Calculated properties

When YAlN2 (P3m1) (-1% biaxial strain in the (10-10) plane) is calculated with PET-OMAD-S (machine-learned potential), the average volume per atom is 14.0 Å³ per atom.
When tetragonal Au₄Zn (I4/mmm, no. 139) is calculated with r2SCAN, the 300 K lattice-scattering resistivity in the basal plane is 6.361 uOhm cm, the phonon-limited electrical resistivity ρ_c at 300 K is 7.409 uOhm cm, the electron-phonon coupling constant λ is 0.389 and the electron mean free path λ (300 K) is 14.76 nm.
We ran PBEsol on rhombohedral CdMgSTe (R3m, no. 160) (remark: without LO-TO splitting) and found that its highest optical phonon frequency at Γ is 275 cm⁻¹.
When orthorhombic In₆NP₅ (Pmm2, no. 25) is calculated with B3PW91, the calculated E_g (direct) is 0.756 eV.
We ran vdW-DF-cx on rhombohedral ZnCN₂ (zinc cyanamide) (R3̄m, no. 166) and found that its G_VRH is 27.47 GPa, its Young's modulus E in the Hill approximation is 76.84 GPa, its elastic modulus C11 is 168.8 GPa, its elastic modulus C12 is 68.94 GPa and its elastic modulus C13 is 87.09 GPa.
We ran PBEsol on hexagonal AuCa₂CuP₂ (P6̄m2, no. 187) (ε_biax = -0.5% in the (101̄0) plane) and found that its average volume per atom is 19.0 Å³ per atom.
We ran r2SCAN on triclinic AsNa₂PS₄ (P1, no. 1) (ε_[001] = -1%, uniaxial) and found that its distance from arsenic to the furthest atom in its first coordination sphere is 2.357 angstrom.
We ran PBEsol on tetragonal BaSe₄W (I4₁/amd, no. 141) (ε_biax = -2% in the (001) plane) (remark: doubtful) and found that its average high-frequency dielectric constant is 6.276 and its static refractive index n(0) averaged over directions is 2.505.
We ran PET-OMat-S (machine-learned potential) on Au3Sn2In (P-6m2) (remark: without LO-TO splitting) and found that its highest optical phonon frequency at Γ is 138 cm⁻¹.
When Al2In2SnO8 (C2/m) is calculated with r2SCAN, the static dielectric constant ε_0 is 8.3.
When Y2Ir2In (Immm) is calculated with vdW-DF2, the near-Fermi-level density of states (DOS, window half-width ≈ 0.2 eV) is 0.733 states/eV per atom.
We ran PET-MAD-S 1.6 (machine-learned potential) on cubic Cl₆Cs₂GeHg (Fm3̄m, no. 225) and found that its average volume per atom is 29.7 Å³ per atom.
We ran PET-OMAD-S (machine-learned potential) on cubic Ag₃Pt (Pm3̄m, no. 221) and found that its E_f is 0.02 eV/atom.
When tetragonal BeH₂ (beryllium hydride) (I4̄2d, no. 122) is calculated with LDA, the average volume per atom is 7.3 Å³ per atom. In the lab, BeH2 (Ibam) shows a volume of 8.09 Å³/atom (diffraction).
We ran HSE06 on tetragonal NiRu₂W (P4/mmm, no. 123) (ε_[001] = +2%, uniaxial) (remark: doubtful: differences from other cells or methods may come from unequal k-meshes, smearings or other settings; without LO-TO splitting) and found that its highest optical phonon frequency at Γ is 257 cm⁻¹.
We ran HSE06 on tetragonal AuIn₃Pd₂ (P4/mmm, no. 123) and found that its average volume per atom is 18.2 Å³ per atom.
We ran SevenNet-0 (machine-learned potential) on orthorhombic iridium monosilicide and found that its E_f is -0.72 eV/atom. In experiments on IrSi (Pnma), the formation enthalpy is -134 kJ/mol (298 K).
We ran PBEsol on orthorhombic Al₂In₂NP₃ (Amm2, no. 38) (constrained to the In₂Al₂NAs₃ lattice) and found that its lowest zone-center optical phonon frequency (negative if imaginary) is 55.36 cm⁻¹.
We ran PBEsol on hexagonal Al₂LaPt₃ (P6/mmm, no. 191) ([0001]–[112̄0] shear strain: +4.5%) and found that its near-Fermi-level density of states (DOS, window half-width ≈ 0.2 eV) is 0.327 states/eV per atom, its E_strain is 7.915 meV atom⁻¹ and its stress in shear is 3.163 GPa.
We ran HISS+SOC on trigonal Al₃GaN₂P₂ (P3m1, no. 156) and found that its calculated E_g (direct) is 0.517 eV.
When TiTa3 (P4/mmm) is calculated with r2SCAN, the average volume per atom is 17.7 Å³ per atom.
When trigonal AlC₂Hf₂Zr₃ (P3m1, no. 156) is calculated with SCAN, the near-Fermi-level density of states (DOS, window half-width ≈ 0.2 eV) is 0.379 states/eV per atom.
We ran SOGGA on RbCdBiBr3Cl3 (P1) (remark: doubtful) and found that its directionally averaged hole effective mass (harmonic mean) is 3.762 m_0.
We ran MACE-MPA-0 (machine-learned potential) on hexagonal Cl₂INa (P6₃/mmc, no. 194) and found that its elastic modulus C44 is 1.03 GPa and its ν_VRH is 0.355.
We ran r2SCAN+rVV10 on rhombohedral P₄Se₃ (tetraphosphorus triselenide) (R3̄m, no. 166) (remark: without LO-TO splitting) and found that its highest optical phonon frequency at Γ is 439 cm⁻¹.
We ran LDA on tetragonal AlCu₃ (I4/mmm, no. 139) and found that its average volume per atom is 11.6 Å³ per atom.
We ran r2SCAN+D3(BJ) on Ti2ZrS3Se3 (P3m1) (at 2 GPa) and found that its near-Fermi-level density of states (DOS, window half-width ≈ 0.2 eV) is 0.173 states/eV per atom.
We ran r2SCAN on cubic AsCsK₂ (Fm3̄m, no. 225) (constrained to the CsK₂Sb lattice) and found that its calculated VBM–CBM gap is 0.91 eV.
We ran HSE06 on cubic AlCuNiTi (F4̄3m, no. 216) (ε_biax = -0.5% in the (001) plane) and found that its lowest zone-center optical phonon frequency (negative if imaginary) is 131.6 cm⁻¹.
We ran LDA on chalcopyrite BCuSe₂ (I4̄2d, no. 122) (ε_biax = -4.5% in the (100) plane) and found that its E_strain is 33.81 meV atom⁻¹ and its ⟨σ_∥⟩ (tension positive) is -7.562 GPa.
We ran HSE06 on Ba5SrTe2Se4 (C2/m) and found that its lowest zone-center optical phonon frequency (negative if imaginary) is 49.61 cm⁻¹.
When orthorhombic CoCu₃Pt₂ (Cmcm, no. 63) is calculated with SOGGA, the total magnetic moment per atom is 0.25 μB/atom.